Simulation summary

GeSc2Te4 (space group #22) was studied in PBE0, where its theoretical band gap equals 1.44 eV.
Experimentally, unstrained GaP0.5As0.5 (alloy, F-43m) has a band gap of 2.0 eV (300 K). ordered GaP0.5As0.5 (space group #160) (lattice fixed to that of In2PAs) was studied in mBJ (remark: doubtful: the gap is so narrow that the bands may be crossed or inverted), where its theoretical band gap equals 0.14 eV.
Within HSE06@PBE, a sheet of HfZrS4 (+2.4% uniaxial strain along a shortest lattice vector, other dimensions held) is found to have a theoretical band gap of 2.12 eV.
Experiment gives KTaO3 (Pm-3m) a band gap of 3.62 eV (cubic perovskite, 286 K, second of two analyses of same data, Faraday effect). Within GW (G0W0@PBE), KTaO3 (space group Pm-3m) is found to have a theoretical band gap of 3.17 eV.
As measured, TaGe2 (P6222) has a band gap of 0 eV (C40, a metal, no gap). CrSi2-type tantalum digermanide was studied in optB88-vdW, where its theoretical band gap equals 0.00 eV.
Within PBE0, B2Te5 (space group #87) is found to have a theoretical band gap of 1.75 eV.
Within LDA, HgGa2As2 (space group #65) is found to have a theoretical band gap of 0.00 eV.
GaAl2As3 (space group #119) was studied in HSE06@PBE, where its theoretical band gap equals 2.01 eV.
As measured, ScN (Fm-3m) has a band gap of 0.9 eV. Within LDA (VWN), rock-salt scandium(III) nitride (space group #225) is found to have a theoretical band gap of 0.00 eV.
Within PBE, L1₂-ordered AgPt3 (uniaxially strained by -3% along [001]) is found to have a theoretical band gap of 0.00 eV.
WPb2 (space group P6422) (on the lattice of WSn2) was studied in HSE06, where its theoretical band gap equals 0.00 eV.
Within r2SCAN, LaBiAl2O6 (space group #164) is found to have a theoretical band gap of 2.61 eV.
Sn2GeSi3N8 (space group #6) (ε_biax = +1% in the (001) plane, all other strains zero) was studied in PBEsol, where its theoretical band gap equals 1.85 eV.
Within r²SCAN+rVV10, Sr2BiNbO6 (space group #38) is found to have a theoretical band gap of 3.36 eV.
Experimentally, TlTaS3 (Pnma) has a band gap of 0.78 eV (chain structure of edge-sharing double octahedra, powder, optical measurement). Within PBE0@PBE, TlTaS3 (space group Pnma) is found to have a theoretical band gap of 1.88 eV.
Within r²SCAN+rVV10, Al3GaN2As2 (space group #42) is found to have a theoretical band gap of 0.00 eV.